Crystal & Symmetry & Case & Functional & Remark & Result & experimental value \\
\hline
intermetallic Cu5Al & - & (10-10) film, ~8 Å slab cut parallel to the {11-20} planes of the hexagonal parent structure & SOGGA & - & average DOS within approximately ±0.2 eV of the Fermi level 0.337 states/eV per atom & - \\
triclinic BiNbO4 & - & Mo_Bi (6-fold site), sublattice concentration 1/4 & r2SCAN+D3(BJ)-ATM & - & energy of substitution -0.08 eV & - \\
half-Heusler TiNiSb & - & - & r2SCAN meta-GGA & - & lattice parameter along the a axis 5.911 Å & a = 5.878 Å (diffraction) \\
hafnium telluride (HfTe5) & Cmcm & Sn_Hf, sublattice concentration 1/6 & r2SCAN+rVV10 & - & lattice parameter along the a axis 4.022 Å; unit cell dimension b 14.95 Å; lattice constant c 13.73 Å; doped-site bond distance d_avg, averaged over the 8 nearest neighbours 3.204 Å; volumetric strain based on volume per atom 2.568 % & - \\
As1 Ga3 In1 N3 & Cm & (010)-oriented surface, film 7.0 angstroms in thickness & HSE06 hybrid DFT & - & calculated smallest valence-to-conduction band gap at the same k-point 1.492 eV & - \\
scandium telluride (Sc2Te3) & R-3c & (0001)-oriented surface, film 13.2 angstroms in thickness & r2SCAN meta-GGA & - & specific surface energy 0.04 J/m2 & - \\
intermetallic Sc3Rh4Zn & R-3m & - & HISS & - & average DOS within approximately ±0.2 eV of the Fermi level 0.207 states/eV per atom & - \\
P1 Sc1 Se1 Zr1 & R3m & (11-20)-oriented surface, film 9.2 angstroms in thickness & v2-sregTM & - & work function Φ 3.58 eV & - \\
Ba1 Cr1 O6 Se1 & C2 & Ba_i^{0}, 27 atoms per supercell & DFT-LDA & - & cell spin magnetic moment 7.929 Bohr magnetons; largest local spin magnetic moment μ_spin 2.456 Bohr magnetons & - \\
potassium bismuth sulfide (KBiS2) & P-3m1 & (10-10)-oriented surface, film 14.0 angstroms in thickness & HSE06 hybrid DFT & - & IP 5.53 eV & - \\
strontium tin phosphide (Sr4SnP) & P4/mmm & (101)-oriented surface, film 13.1 angstroms in thickness & HSE06 hybrid DFT & - & average DOS within approximately ±0.2 eV of the Fermi level 0.503 states/eV per atom & - \\
Sc4AsTe3 & Cmmm & Si substituting for As, 1 in 4 & r2SCAN meta-GGA & - & energy of substitution 1.30 eV & - \\
potassium sodium palladium sulfide (KNaPdS2) & Cmc2_1 & (010)-oriented surface, film 11.0 angstroms in thickness & r2SCAN+D3(BJ)+SOC & doubtful: it includes the strain energy of another functional's geometry & specific surface energy 0.72 J/m2 & - \\
InAlPSb & R3m & (11-20) surface, 8.4 Å film & DFT (PBEsol) & - & specific surface energy 0.36 J/m2 & - \\
intermetallic Ca5Ga2Al & Fmmm & Zn_Ga, sublattice concentration 1/8 & HSE06 hybrid DFT & - & energy of substitution 0.65 eV & - \\
C2 N2 Ti3 V1 & C2/m & (010)-oriented surface, film 4.5 angstroms in thickness & r2SCAN+D3(BJ) & - & work function Φ 3.72 eV & - \\